First-principles data

rSCAN run on PZT 50/50 (No. 38) finished: computed band gap = 2.7 eV
PBE+D3 run on In2Ga2S3Se (P3m1), +1.5% biaxial strain in the (0001) plane finished: computed smallest direct gap = 0.523 eV
DFT-r2SCAN run on NiAl (C2/m) finished: lattice constant a = 11.11 Å, lattice constant b = 2.702 Å, lattice constant c = 5.045 Å, density = 5.838 g/cm³, mean distance to the nearest neighbour = 2.439 Å, β of the conventional cell = 105.1 °; vs experiment: NiAl (Pm-3m): density 5850 kg/m³
PBE+U run on CdNi2Zn7O10 (P3m1) finished: computed gap between filled and empty bands at the mesh's k-points, which can be wider than the band gap (0 if under 0.1 eV) = 0.00 eV
PET-OMat-S (machine-learned potential) run on BiFeSrBaO6 (No. 216), +1% uniaxial deformation along [110] (remark: not the ground state) finished: energy relative to the unstrained cell = 0.771 meV/atom, uniaxial stress, positive in tension = 1.715 GPa
revPBE run on GeSiO4 (I-4), -1.5% biaxial strain in the (110) plane finished: computed band gap = 4.6 eV
DFT-PBE run on Ag2NiPd (No. 47), (010) in-plane biaxial strain of +0.8% finished: longest distance from Ag to its first shell of neighbours = 2.918 Å, strain normal to the (010) plane = -1.213 %
DFT-PBEsol run on VLiK2S4 (No. 70), (001) in-plane biaxial strain of -2% finished: hole mass (harmonic mean over directions) = 1.606 m_e, energy relative to the unstrained cell = 3.062 meV/atom, mean in-plane stress, positive in tension = -0.849 GPa
DFT-PBE run on Mo (I4/mmm) finished: density of states within about 0.4 eV of the Fermi level = 0.931 states/eV per atom
DFT-r2SCAN run on PbHfSr2O6 (No. 123) (remark: doubtful) finished: mean electron mass = 0.29 m_e
DFT (LDA) run on V3S2Se4, two-dimensional crystal, lattice fixed to that of Sn3S2Se4 finished: net moment = 0.4 μB/atom
DFT-PBE run on Cr3TiO6 (No. 146) finished: energy of formation = -2.2 eV/atom
PET-MAD-S 1.6 (machine-learned potential) run on Zn4S3Te (No. 156) finished: volume = 22 Å³/atom
DFT-PBE run on V2BiGdO8 (No. 119) finished: volume = 14 Å³/atom
DFT-PBE run on Ga2Co3Mn3 (No. 166) (remark: doubtful) finished: density of states within about 0.2 eV of the Fermi level = 0.652 states/eV per atom, spin polarisation near the Fermi level = 10.05 %, largest spin moment on one atom = 3.120 μB
PET-OMat-S (machine-learned potential) run on MgFeO2 (R-3m), +1.6% biaxial strain in the (0001) plane finished: volume = 10 Å³/atom
HSE06@PBE run on MoBaS4 (No. 88), -2% uniaxial deformation along [001] finished: computed smallest direct gap = 2.118 eV
LAK run on InScN2 (No. 166) (remark: doubtful: it includes the strain energy of another functional's geometry) finished: energy of formation = -1.0 eV/atom
DFT-PBE run on Bi2CuAgLi4 (No. 160) finished: volume = 19 Å³/atom
PBE+U run on Pd4Gd3As2P2 (No. 47) finished: energy of formation = -1.0 eV/atom
DFT (LDA) run on AlB7N8 (Imm2), at 8 GPa finished: volume = 8 Å³/atom
SevenNet-l3i5 (machine-learned potential) run on ZrHfN2 (No. 5) finished: shear modulus (Hill average) = 122.4 GPa, Young's modulus (Hill average) = 316.4 GPa, Poisson's ratio (Hill average) = 0.292, longitudinal speed of sound in a polycrystal = 6.348 km/s, transverse speed of sound in a polycrystal = 3.441 km/s, elastic Debye temperature = 500.0 K
PBE+U run on beta-manganese pyrovanadate, (100) in-plane biaxial strain of +3% finished: largest spin moment on one atom = 4.646 μB, energy relative to the unstrained cell = 7.442 meV/atom, mean in-plane stress, positive in tension = 3.090 GPa; vs experiment: unstrained Mn2V2O7 (alpha, triclinic, P-1): ordered moment 5.19 μB (single crystal, for Mn, 4 K, single-crystal neutron diffraction refinement)
DFT (LDA) run on SnGe (No. 166), (0001) biaxial strain, ε∥ = +3%, ε⊥ = 0 finished: energy relative to the unstrained cell = 19.68 meV/atom, mean in-plane stress, positive in tension = 3.511 GPa
HSE06@PBE run on Pb3S2Se (I4/mmm), +1.5% uniaxial strain along [001] finished: computed smallest direct gap = 0.755 eV
DFT-PBEsol run on CuAgO (No. 63) finished: energy of formation = -0.2 eV/atom
DFT-r2SCAN run on IrRu5MoW (No. 38) finished: volume = 14 Å³/atom
DFT-PBEsol run on Al2PAs (No. 160), (0001) in-plane biaxial strain of +1% finished: volume = 22 Å³/atom
PET-MAD-S 1.6 (machine-learned potential) run on LaAlO3 (I4/mcm) finished: volume = 11 Å³/atom; vs experiment: LaAlO3 (Pm-3m): volume 11.11 Å³/atom (diffraction)
rigid-ion Morse (force field) run on SnTi2Sr3O9 (No. 123), -1.6% uniaxial deformation along [001] finished: energy relative to the unstrained cell = 2.163 meV/atom, uniaxial stress, positive in tension = -3.526 GPa
DFT-PBE run on RbGeBr2I (No. 123), external pressure of 4 GPa finished: change in volume = -13.13 %
DFT-PBE run on Ti3W3ZrHfSi8 (No. 25), (001) in-plane biaxial strain of -1.2% finished: lattice constant a = 3.099 Å, lattice constant b = 7.978 Å, lattice constant c = 10.08 Å, density = 7.923 g/cm³, mean distance to the nearest neighbour = 2.606 Å, shortest distance from Zr to its first shell of neighbours = 2.735 Å